Calculated properties

| formula | symmetry | case | theory | remark | formation enthalpy [eV per atom] | observed |
|---|---|---|---|---|---|---|
| SrAgAs | P63/mmc | - | revPBE+D3(BJ) | doubtful: it includes the strain energy of another functional's geometry | -0.74 | - |
| Ru3TiAl2 | P-3m1 | - | WC | doubtful: it includes the strain energy of another functional's geometry | -0.72 | - |
| Si₅C₃Ge₂ | Cm, #8 | - | r2SCAN | doubtful: it includes the strain energy of another functional's geometry | 0.15 | - |
| 2H-WSSe | - | two-dimensional (2D) nanosheet, 1-layer | PET-MAD-S 1.6+D3(BJ) (machine-learned potential) | - | -0.72 | - |
| defect stannite zinc gallium sulfide | - | - | MACE-MPA-0 (machine-learned potential) | - | -0.73 | - |
| TiNb₂Mo₂N₅ | P3m1, #156 | - | WC | doubtful: it includes the strain energy of another functional's geometry | -1.30 | - |
| BiTeI | P3m1 | - | PBE+D3(BJ) | - | -0.51 | formation enthalpy -82.58 kJ/mol, or -0.2853 eV/atom (298 K, EMF data of Aliev and Babanly 2008) |
| sodium lithium carbonate | C2/m, #12 | - | r2SCAN | doubtful: it includes the strain energy of another functional's geometry | -1.87 | - |